First-principles data

[DFT (PBE)] beta-trisilicon tetranitride(0001) slab, 5.9 Å film: electron affinity = 3.93 eV [lab value: Si3N4 (amorphous): electron affinity = 2.1 eV]
[DFT (r2SCAN)] ordered In0.8Ga0.2Bi(100) slab (space group No. 119), 9.6 Å film: electron affinity = 4.07 eV
[DFT-LDA] GaAl5N6, (10-10) film, about 9 Å thick ({11-20} on the underlying hexagonal axes), with Sc for the outermost Al: electron affinity = 2.04 eV
[PBE+D3(BJ)] GeSi2N4 (space group P21/m), (010) surface, 5.9 Å film: electron affinity = 4.46 eV
[WC] ZnO (zinc monoxide), thin film exposing the (10-10) face, about 11 Å thick, with Cd for the outermost Zn: electron affinity = 4.67 eV
[PBE0@PBE] wurtzite AlN (space group P63mc), (11-20) surface, 6.3 Å film: electron affinity = 2.42 eV [lab value: AlN (P63mc): electron affinity = 1.9 eV]
[AM05] rock-salt PbSe (space group Fm-3m), (110) surface, 11.0 Å film: electron affinity = 4.30 eV [lab value: PbSe (Fm-3m): electron affinity = 4.2 eV]
[DFT (r2SCAN)] anti-CdCl2-type dicesium oxide(11-20) slab, 14.4 Å film: electron affinity = 1.02 eV [lab value: Cs2O (R-3m): electron affinity = 0.6 eV]
[DFT-LDA] ordered Hf0.5Zr0.5NI (space group No. 160), 2D form, 3 layers (remark: doubtful): electron affinity = 4.37 eV
[DFT-LDA] K2NaAlAs2 (potassium sodium aluminum arsenide) (space group No. 72), (010)-oriented surface, 7.6 Å film: electron affinity = 1.52 eV
[HSE06@PBE] CsICl2 (space group R-3m), (10-10) surface, 5.4 Å film: electron affinity = 3.37 eV
[DFT (PBEsol)] wurtzite indium monophosphide(11-20) slab, 14.7 Å film: electron affinity = 4.27 eV [lab value: InP (zincblende, F-43m): electron affinity = 4.38 eV]
[DFT (PBEsol)] 2H-carborundum(10-10) slab (space group No. 186), 10.7 Å film, hydrogen-capped: electron affinity = 2.36 eV
[LDA+U] ordered Zr0.5Ti0.5NCl (space group No. 10), 2D form, 1 layer: electron affinity = 5.70 eV
[DFT (r2SCAN)] wurtzite boron nitride(10-10) slab, 11.0 Å film: electron affinity = 2.26 eV [lab value: BN (cubic, F-43m): electron affinity = -0.3 eV]
[rev-vdW-DF2] InS (indium(II) sulfide) (space group No. 194), 2D form, 1 layer: electron affinity = 4.82 eV
[r²SCAN+D3(BJ)] alpha-tin(II) oxide (space group No. 129), 2D form, 3 layers: electron affinity = 3.76 eV [lab value: SnO (P4/nmm): electron affinity = 3.8 eV (printed film about 4 nm thick, UPS)]
[rSCAN] monoclinic zirconium(IV) oxide(001) slab, 10.6 Å film: electron affinity = 3.20 eV [lab value: ZrO2 (phase not stated): electron affinity = 2.5 eV]
[DFT (PBE)] Mg2SnO4 (magnesium orthostannate) (space group No. 55), (100)-oriented surface, 5.2 Å film: electron affinity = 4.56 eV
[HSE06@PBE] SnGeS2 (space group Cm), (010) surface, 3.9 Å film: electron affinity = 3.56 eV
[PBE+D3(BJ)] Bi2Te3 (dibismuth tritelluride) (space group No. 166), 2D form, 3 layers: electron affinity = 4.43 eV [lab value: Bi2Te3 (R-3m): electron affinity = 5.2 eV]
[hybrid DFT (HSE06)] BiSbTe3 (space group No. 160), 2D form, 2 layers (remark: doubtful): electron affinity = 4.25 eV
[PBE0@PBE] K2PtH4 (potassium platinum hydride) (space group No. 139), (100)-oriented surface, 5.7 Å film: electron affinity = 1.14 eV
[PBE+D3(BJ)] BeCdSeTe(11-20) slab (space group No. 156), 8.3 Å film: electron affinity = 3.67 eV